DFT results

At the HSE06@PBE level, Ga2Al2PAs3 (space group Pm, #6) shows a calculated energy gap of 1.96 eV.

At the PBEsol level, chalcopyrite copper gallium diselenide (uniaxial [001] strain of -1%) shows a lowest optical phonon frequency at Γ (imaginary shown as negative) of 62.38 cm-1.

According to PBE, Hf3Si3N8 (space group R3, #146) (remark: doubtful: it includes the strain energy of another functional's geometry) has a formation energy per atom of -1.17 eV per atom.

At the PET-OMAD-S (machine-learned potential) level, CdSnPbS3 (space group I4mm, #107) (remark: without LO-TO splitting) shows an ω_max(Γ) of 260 cm-1.

At the LDA level, Sc3BiSeTe5 (space group Cm, #8) (remark: doubtful: it includes the strain energy of another functional's geometry) shows a formation energy per atom of -0.89 eV per atom.

At the PBEsol level, CuCo (space group P4/nmm, #129) shows a theoretical density of 9.353 g/cm3, an avg. NN distance rNN of 2.432 Å, a cell parameter a of 2.502 Å, a c-axis lattice parameter of 6.947 Å and an average distance from the Cu site to its 12 nearest neighbors of 2.514 Å.

According to r²SCAN, a sheet of AlCl3 (-2% biaxial strain in its plane) has a lowest optical phonon frequency at Γ (imaginary shown as negative) of 122.5 cm-1.

According to PBE+D3(BJ), TaReS4 (space group P-6m2) has a volume per atom of 17.9 Å3/atom.

According to AM05, MnCoTe2S2 (space group Pm) has a calculated energy gap of 0.00 eV.

According to LDA, Ga2Y (space group P6/mmm, #191) (+3% [0001] uniaxial strain, lateral dimensions fixed) has a lowest optical phonon frequency at Γ (imaginary shown as negative) of -39.05 cm-1.

At the PBEsol level, InTaS2 (space group P-6m2, #187) (uniaxial [1-100] strain of +1%) shows a DOS near EF (about ±0.2 eV) of 0.314 states/eV per atom, an avg. Fermi velocity vF of 5.027 10⁵ m/s, a strain energy per atom of 0.792 meV atom⁻¹ and a uniaxial tensile stress (negative in compression) of 1.445 GPa.

According to LDA, Al2BiScO6 (space group I-42m, #121) (lattice fixed to that of ScLuAl2O6) has an avg. NN distance rNN of 1.916 Å and an average distance from the Bi site to its 8 nearest neighbors of 2.451 Å.

At the PBEsol level, Y2GaBP4 (space group Pm, #6) shows a formation energy per atom of -0.70 eV per atom.

At the LDA+U level, FeSbO4 (space group F222) (+2.4% biaxial strain in the (100) plane, other dimensions held) shows a magnetization M of 0.00 μB per atom.

At the PBE0+D4 level, ZnCdSeS (space group Pmm2, #25) shows a calculated energy gap of 2.55 eV. Experiment gives Cd0.5Zn0.5S0.5Se0.5 (wurtzite, P63mc) a band gap of 2.43 eV (film, 300 K, optical transmission).

According to PBEsol, orthorhombic iron diselenide has a bulk modulus of 139 GPa. In experiments on FeSe2 (Pnnm), the bulk modulus is 121.6 GPa (marcasite type (ferroselite), single crystal, 298 K, second-order Birch-Murnaghan fit to 46 GPa, X-ray diffraction under pressure).